Compound & Symmetry & Case & Method & Volume [Å³ per atom] & expt. \\
\hline
O3Sr2Zn & Immm & - & vdW-DF-cx & 14.8 & - \\
AsN6Sb & R3 & +0.5% uniaxial strain along [11-20] & PET-OMAD-S (machine-learned potential) & 11.7 & - \\
B2 NiMn & Pm-3m & +4.5% uniaxial strain along [111] & r2SCAN-L & 12.7 & unstrained NiMn (Pm-3m): volume 13.23 Å³/atom (diffraction) \\
Cd2Gd2Ge4NiPt & C222 & - & SevenNet-l3i5 (machine-learned potential) & 19.7 & - \\
AlB4Mo & P6/mmm & - & MACE-MPA-0 (machine-learned potential) & 8.7 & - \\
ClFNa & I4/mmm & - & r²SCAN & 16.9 & - \\
MgO8P2Pb & C2/m & - & r2SCAN+rVV10 & 11.7 & - \\
Mg5O6Zn & P-4m2 & - & HSE06 & 14.5 & - \\
InGa3P3Sb & R3m & +0.5% biaxial strain in the (0001) plane & r2SCAN+SOC & 23.9 & - \\
α-boron & - & - & r²SCAN & 7.2 & volume 7.32 Å³/atom (diffraction) \\
CrCu2S4 & I-42m & at 8 GPa & r2SCAN+rVV10 & 16.6 & - \\
VMo & Fd-3m & - & r2SCAN-L & 14.6 & - \\